When Ga3As2Sb (P3m1) (on the lattice of In3As2Sb) is calculated with PET-OMat-S (machine-learned potential), the arithmetic mean of the Voigt and Reuss shear moduli is 23.29 GPa, the Young's modulus E in the Hill approximation is 47.63 GPa, the elastic tensor component C11 is 48.03 GPa, the elastic tensor component C12 is 2.35 GPa, the elastic tensor component C13 is -1.05 GPa and the elastic tensor component C33 is 53.15 GPa.
In the lab, Ge0.3Si0.7 (alloy, amorphous) shows an optical gap of 1.5 eV (film, hydrogenated amorphous alloy). When orthorhombic ordered Ge0.3Si0.7 (Imm2, orthorhombic) is calculated with PBEsol0, the calculated band gap is 1.58 eV.
When Cd6SSe2Te3 (Cm) is calculated with DFT-PBE, the shortest center-to-vertex distance in the S coordination polyhedron is 2.594 Å and the maximum first-shell bond length around sulfur is 2.654 Å.
We ran DFT (r2SCAN) on hexagonal LaCu3Pt2 (P6/mmm, hexagonal) (+1.6% [1-100] uniaxial strain, lateral dimensions fixed) and found that its average nearest-neighbor distance is 2.684 Å, its shortest center-to-vertex distance in the Pt coordination polyhedron is 2.611 Å and its maximum first-shell bond length around platinum is 2.620 Å.
We ran Stillinger-Weber (force field) on trigonal Zn3S2Se (P3m1, trigonal) (at p = 3 GPa) and found that its atomic volume is 20.2 Å3/atom.
We ran rVV10 on trigonal ScGe2SbSe5 (P3m1, trigonal) (remark: doubtful) and found that its CBM effective mass is 0.54 m₀.
We ran SevenNet-0 (machine-learned potential) on hexagonal HfSiC2 (P63mc, hexagonal) and found that its B0 is 191 GPa.
When tetragonal ordered TlInI0.5Cl0.5Br (P4mm, tetragonal) is calculated with PW91, the CBM effective mass is 0.20 m₀.
As measured, unstrained SrTiO3 (Pm-3m) has a volume of 11.91 Å³/atom (diffraction). We ran DFT-PBE on cubic STO (-3% biaxial strain parallel to (001)) and found that its atomic volume is 11.8 Å3/atom.
When monoclinic ordered Sc0.25Ga0.5Al0.25N (Cm, monoclinic) is calculated with PET-MAD-S 1.6 (machine-learned potential), the formation energy per atom is -1.17 eV atom⁻¹.
When trigonal ordered Ga0.5Al0.5As0.5Sb0.5 (P3m1, trigonal) (+2% biaxial strain parallel to (0001)) is calculated with HSE06@PBE, the calculated Eg (direct) is 0.666 eV.
We ran DFT-PBE on cubic K4SnS4 (P-43m, cubic) (+1.5% biaxial strain parallel to (001)) and found that its atomic volume is 32.3 Å3/atom.
We ran DFT-PBEsol on tetragonal Cd2HgS3 (I-4m2, tetragonal) and found that its atomic volume is 25.0 Å3/atom.
We ran DFT-PBEsol on orthorhombic ordered Hf0.75Ti0.25O2 (Cmmm, orthorhombic) (remark: doubtful) and found that its hole effective mass (harmonic mean over directions) is 0.697 m₀.
When rhombohedral Na6PBi (R-3m, rhombohedral) is calculated with PBE+D3(BJ), the atomic volume is 23.3 Å3/atom.
When RuCo2 (P-3m1) is calculated with PET-OMat-S (machine-learned potential) (remark: not the ground state), the formation energy per atom is 0.17 eV atom⁻¹.
When Be3MnAu3Li (R3) is calculated with PET-OMat-S (machine-learned potential), the elastic tensor component C11 is 61.58 GPa, the elastic tensor component C12 is 178.3 GPa, the elastic tensor component C13 is 62.79 GPa, the elastic tensor component C33 is 208.2 GPa, the elastic tensor component C44 is 33.86 GPa and the highest Gamma-point phonon wavenumber of the calculated cell is 479.4 cm-1.
When hexagonal Sr3BVO7 (P63mc, hexagonal) is calculated with PBE+U, the largest single-site spin moment (m_max) is 0.000 μ_B.
We ran DFT-PBEsol on orthorhombic Cs4Ge3S3 (Fmm2, orthorhombic) (at p = 0.5 GPa) and found that its atomic volume is 34.3 Å3/atom.
We ran PBE+D3(BJ) on tetragonal hafnium silicon telluride (P4/nmm, tetragonal) (+1.5% uniaxial strain parallel to [110]) and found that its DOS within ~0.2 eV of EF is 0.154 states/eV per atom, its elastic strain energy is 2.591 meV/atom and its uniaxial stress (+ tensile, − compressive) is 2.561 GPa.
When rhombohedral InGaO3 (R32, rhombohedral) (+0.5% biaxial strain parallel to (0001)) is calculated with PET-OMat-S (machine-learned potential), the elastic strain energy is 0.580 meV/atom and the direction-averaged in-plane stress σip (positive for tension) is 1.508 GPa.
When tetragonal Sr2TiSnO6 (I4/m, tetragonal) is calculated with optB88-vdW, the atomic volume is 12.8 Å3/atom.
When hexagonal NaMg14Nb (P-6m2, hexagonal) (+1.5% biaxial strain parallel to (11-20)) is calculated with DFT-PBEsol, the DOS within ~0.4 eV of EF is 0.553 states/eV per atom and the direction-averaged in-plane stress σip (positive for tension) is 0.976 GPa.
We ran DFT-PBE on monoclinic AlNbO4 (C2/m) (+1% uniaxial strain along [001]) and found that its hole effective mass (harmonic mean over directions) is 2.931 m₀.
As measured, RuZr (Pm-3m) has a volume of 17.21 Å³/atom (diffraction). We ran PET-OMAD-S (machine-learned potential) on B2 RuZr and found that its atomic volume is 16.8 Å3/atom.
We ran DFT-PBE on cubic PtNiSi (F-43m, cubic) (at p = 15 GPa) and found that its atomic volume is 13.7 Å3/atom.
We ran DFT (r2SCAN) on trigonal ordered NbS1.5Se0.5 (P3m1, trigonal) (-1% biaxial strain parallel to (0001)) and found that its calculated band gap is 0.00 eV.
We ran DFT (r2SCAN) on hexagonal GaTaC2 (P63mc, hexagonal) and found that its hole effective mass (harmonic mean over directions) is 2.761 m₀.
When rhombohedral ordered Hf1.5Zr0.5Mo0.5W0.5N3 (R3, rhombohedral) (+1.2% biaxial strain parallel to (0001)) is calculated with DFT-PBEsol, the calculated band gap is 0.00 eV.
Experiment gives SnSe2 (P-3m1) an electron mass of 2.9 m_e (trigonal, density-of-states). We ran PBE+D3(BJ) on 1T-tin(IV) selenide (P-3m1, trigonal) and found that its CBM effective mass is 0.26 m₀.
When monoclinic CoV2P2O10 (P21/c, monoclinic) is calculated with PBE+U, the largest single-site spin moment (m_max) is 2.720 μ_B.
We ran DFT-PBEsol on monoclinic ordered In0.625Al0.375N (C2/m, monoclinic) (+1% biaxial strain parallel to (010)) and found that its hole effective mass (harmonic mean over directions) is 0.685 m₀, its elastic strain energy is 2.807 meV/atom and its direction-averaged in-plane stress σip (positive for tension) is 4.191 GPa.